DFT results

With DFT-r2SCAN, we obtain for Li₂O₅V₂Zr (space group C2/c) a heat of formation of -2.69 eV per atom.

Calculations on F₆FeZr (space group P-1) with r²SCAN+U yield an average volume per atom of 15.5 Å^3/atom.

As measured, Li2CuO2 (Immm) has a formation enthalpy of -778.2 kJ/mol (powder, 298 K, oxide melt drop solution calorimetry). With PBE+D3, we obtain for lithium cuprate (Li₂CuO₂) (space group Immm) a heat of formation of -1.44 eV per atom.

With r²SCAN+rVV10, we obtain for MnTe (space group Pnma) a magnetic moment per atom of 0.00 μ_B/atom.

With DFT-HSE06, we obtain for half-Heusler RhSbZr a theoretical direct band gap of 2.48 eV.

With r²SCAN+rVV10, we obtain for scandium iodate (Sc(IO₃)₃) (space group R-3) a magnetic moment per atom of 0.00 μ_B/atom.

Calculations on CrMoO₄ (space group C2/m) with r²SCAN+U yield a crystal density of 5.64 g/cm3.

With DFT-r2SCAN, we obtain for AuNbTa₂ (space group Ama2) a magnetic moment per atom of 0.00 μ_B/atom.